## CsMoFeP₂ (I4̄m2)
PET-OMat-S (machine-learned potential) results
elastic stiffness constant C44: 20.38 GPa

## MgHgZnTe₃ (P3m1)
PET-OMat-S (machine-learned potential) results
elastic stiffness constant C44: 12.95 GPa
Hill-averaged Poisson ratio: 0.325
longitudinal sound velocity v_l (polycrystalline): 3.171 km s⁻¹
v_t (polycrystal): 1.616 km s⁻¹
Debye temperature from elastic wave velocities: 167.1 K

## TaMoS4 (P-6m2)
PBE+D3(BJ) results
elastic stiffness constant C44: 13.43 GPa

## chalcopyrite AgGaTe₂
WC results
elastic stiffness constant C44: 20.67 GPa
Hill-averaged Poisson ratio: 0.364
longitudinal sound velocity v_l (polycrystalline): 3.497 km s⁻¹
v_t (polycrystal): 1.619 km s⁻¹
Debye temperature from elastic wave velocities: 174.3 K
lab value: longitudinal speed of sound = 2.99 km/s, Debye temperature = 212 K (chalcopyrite)

## brucite-type H₂ZnO₂
MACE-MPA-0+D3(BJ) (machine-learned potential) results
elastic stiffness constant C44: 32.46 GPa
Hill-averaged Poisson ratio: 0.289

## FeCo2Pt3 (P4/mmm)
MACE-MPA-0 (machine-learned potential) results
elastic stiffness constant C44: 128.1 GPa

## MoB2 (P63/mmc)
PET-OMAD-S (machine-learned potential) results
elastic stiffness constant C44: 207.3 GPa
Hill-averaged Poisson ratio: 0.204
longitudinal sound velocity v_l (polycrystalline): 8.783 km s⁻¹
v_t (polycrystal): 5.355 km s⁻¹
Debye temperature from elastic wave velocities: 836.9 K
lab value: MoB2 (phase not stated): Debye temperature = 534 K (calorimetric, low temperature, acoustic modes only convention, low-temperature heat capacity)

## CuNiTe₂ (P3̄m1)
PET-OMat-S (machine-learned potential) results
elastic stiffness constant C44: 19.60 GPa
Hill-averaged Poisson ratio: 0.380
longitudinal sound velocity v_l (polycrystalline): 3.756 km s⁻¹
v_t (polycrystal): 1.652 km s⁻¹
Debye temperature from elastic wave velocities: 205.9 K

## CsRb₄Ca₂As₃ (I4/mmm)
DFT-PBE results
remark: doubtful
elastic stiffness constant C44: 8.70 GPa
Hill-averaged Poisson ratio: 0.249
longitudinal sound velocity v_l (polycrystalline): 3.091 km s⁻¹
v_t (polycrystal): 1.787 km s⁻¹
Debye temperature from elastic wave velocities: 175.8 K

## MgScPtSi (P6₃mc)
MACE-MPA-0 (machine-learned potential) results
elastic stiffness constant C44: 51.75 GPa

## Sb₂STe₂ (R3m)
MACE-MPA-0+D3(BJ) (machine-learned potential) results
elastic stiffness constant C44: 28.47 GPa

## ferrite (Fe)
optB88-vdW results
elastic stiffness constant C44: 72.10 GPa
maximum site-projected spin moment: 2.188 Bohr magnetons
Hill-averaged Poisson ratio: 0.358
longitudinal sound velocity v_l (polycrystalline): 6.097 km s⁻¹
v_t (polycrystal): 2.865 km s⁻¹
Debye temperature from elastic wave velocities: 428.1 K
lab value: C44 = 116 GPa (α, 298 K), ordered moment = 2.18 μB (for Fe, net of 3d and 4s parts, neutron diffraction), Poisson's ratio = 0.293 (bcc), longitudinal speed of sound = 5.9 km/s (isotropic material), transverse speed of sound = 3.29 km/s (298 K, isotropic medium value), Debye temperature = 453 K (calorimetric, fit to whole heat capacity curve)